Simulation summary

magnesium titanium trioxide (I4/m) | hybrid DFT (HSE06) | calculated bandgap 5.7 eV; vs measured: MgTiO3 (geikielite, R-3): band gap = 3.7 eV
rhombohedral potassium metaniobate (R3m) | vdW-DF-cx | G$_{VRH}$ 50.38 GPa | VRH Young's modulus 134.6 GPa | elastic stiffness c11 240.8 GPa | elastic stiffness c12 97.99 GPa | elastic stiffness c13 78.06 GPa
diindium trisulfide (Pnma) | r2SCAN+D3(BJ) | calculated smallest direct gap 1.843 eV; vs measured: In2S3 (β, I41/amd): smallest direct gap = 2.03 eV (300 K, optical)
Ba$_4$Zr$_3$O$_{10}$ (I4/mmm) | rigid-ion Morse (force field) | volume 16 A^3/atom
GeSi13 (Cm) | DFT (r2SCAN) | direction-averaged hole mass m$_h$ (harmonic mean) 0.213 m0
Ca$_2$IrZnC (P4/mmm), under 10 GPa pressure | SCAN | DOS within ~0.2 eV of E$_F$ 0.423 states/eV per atom
C11b Cr$_2$Al, uniaxial strain ∥ [001]: +0.5% | TM | DOS within ~0.2 eV of E$_F$ 0.828 states/eV per atom | Fermi-surface average of v$_F$ 2.836 10⁵ m/s | E$_{strained}$ − E$_{unstrained}$ 0.210 meV atom⁻¹ | longitudinal stress in uniaxial tension (+) or compression (−) 1.188 GPa
Ti$_4$AuAsN$_2$ (P$\bar{6}$m2) | MACE-MPA-0 (machine-learned potential) | volume 13 A^3/atom
Cu2CeSi2 (I4/mmm), at 12 GPa | DFT-PBEsol | volume 15 A^3/atom; vs measured: Cu2CeSi2 (I4/mmm) at ambient pressure: volume = 16.59 Å³/atom (198 K, diffraction)
LiC$_2$S$_2$ (C2/m) | hybrid DFT (HSE06) | calculated smallest direct gap 2.095 eV | direction-averaged hole mass m$_h$ (harmonic mean) 0.838 m0
LiAg$_2$TaSe$_4$ (I$\bar{4}$), uniaxial strain ∥ [100]: -3% | hybrid DFT (HSE06) (remark: doubtful) | conduction-band effective mass 0.72 m0
TiVFeCo (F-43m) | rVV10 | net magnetic moment μ 0.4 Bohr magnetons per atom